| formula | space group | case | theory | remark | result | measured |
|---|---|---|---|---|---|---|
| VIn2Ga2 | Fmmm, no. 69 | - | DFT (r2SCAN) | - | volume per atom 22.0 Å3/atom | - |
| AgNCO | R-3, no. 148 | Co_Ag, with 8.33% cobalt | DFT (r2SCAN) | - | total magnetic moment per cell 2 μ_B; maximum local spin moment 1.851 μ_B | - |
| Ti2RhSi2(1 0 0) surface | P4/mbm, no. 127 | 6.1 Å thin film | vdW-DF3-opt1 | doubtful: it includes the strain energy of another functional's geometry | surface energy 2.49 J m⁻² | - |
| MgV2O4 | I41/amd | - | DFT (r2SCAN) | doubtful: the run may have ended in a false, metastable or unconverged electronic or spin state | near-Fermi-level density of states (DOS, window half-width ≈ 0.4 eV) 0.452 states/eV per atom; maximum local spin moment 1.559 μ_B | ordered moment = 0.7 μB (for V, neutron diffraction) |
| zinc-blende InAs | F-43m | Na substituting for In, 1 in 16 | TM | - | substitution energy E_sub 1.69 eV | - |
| Li2NiCuO4 | P2/m, no. 10 | Co_Ni, 1/4 substitution | DFT (r2SCAN) | - | substitution energy E_sub -0.58 eV | - |
| L12 CrPt3 | Pm-3m, no. 221 | Zr_Cr, 1/8 substitution | DFT (PBEsol) | - | near-Fermi-level density of states (DOS, window half-width ≈ 0.4 eV) 1.037 states/eV per atom; spin polarization around the Fermi energy 59.33 %; total magnetic moment per cell 18.74 μ_B; maximum local spin moment 2.811 μ_B | - |
| AuAgIn | P3m1, no. 156 | neutral Vac_Au (site 4 of 4), cell size N_atoms = 48 | hybrid DFT (HSE06) | doubtful | near-Fermi-level density of states (DOS, window half-width ≈ 0.4 eV) 0.244 states/eV per atom | - |
| PtNiAl2 | Fm-3m | (110) surface, 6.3 Å film | hybrid DFT (HSE06) | doubtful: it includes the strain energy of another functional's geometry | surface energy 1.42 J m⁻² | - |
| CaFeTeO6 | P312, no. 149 | neutral H_i, 27-atom cell, chemical potentials of the pure elements | DFT (LDA) | doubtful: it includes the strain energy of another functional's geometry | formation energy E_f 2.36 eV | - |
| HfNbNiGe2 | C2/m, no. 12 | - | TM | - | near-Fermi-level density of states (DOS, window half-width ≈ 0.4 eV) 0.504 states/eV per atom | - |
| Ta3V5Mo4Os4 | P-43m, no. 215 | - | DFT (PBEsol) | - | near-Fermi-level density of states (DOS, window half-width ≈ 0.4 eV) 0.520 states/eV per atom; alloy formation enthalpy from the Fm-3m parent compounds Ta2MoOs and V2MoOs 41.99 meV per atom | - |
| K3InP2 | C2/c | As substituting for P, 1 in 8 | DFT (r2SCAN) | - | cell parameter a 10.29 angstrom; lattice parameter b 14.54 angstrom; lattice parameter c 6.823 angstrom; average distance from the impurity site to the 2 nearest atoms 2.733 angstrom; volume change per atom 0.904 % | - |
| Cd2Zn2S3Se | Amm2 | neutral Se-on-S antisite (site 1 of 2), 32-atom cell | DFT (r2SCAN) | - | average outward movement of the atoms coordinating the defect site 0.085 angstrom; largest displacement of a host atom 0.097 angstrom | - |
| Fe3O4 | I4_1/amd, no. 141 | Ir_Fe (6-fold site), 1/12 substitution | DFT (PBEsol) | - | near-Fermi-level density of states (DOS, window half-width ≈ 0.4 eV) 0.919 states/eV per atom; spin polarization around the Fermi energy -38.57 %; total magnetic moment per cell 46.8 μ_B; maximum local spin moment 3.700 μ_B | - |
| Ti2WSi2 | - | (101) film, about 11 Å thick (on the ordered crystal's own axes), with Hf for the outermost Ti | DFT (LDA) | - | WF 3.99 eV | - |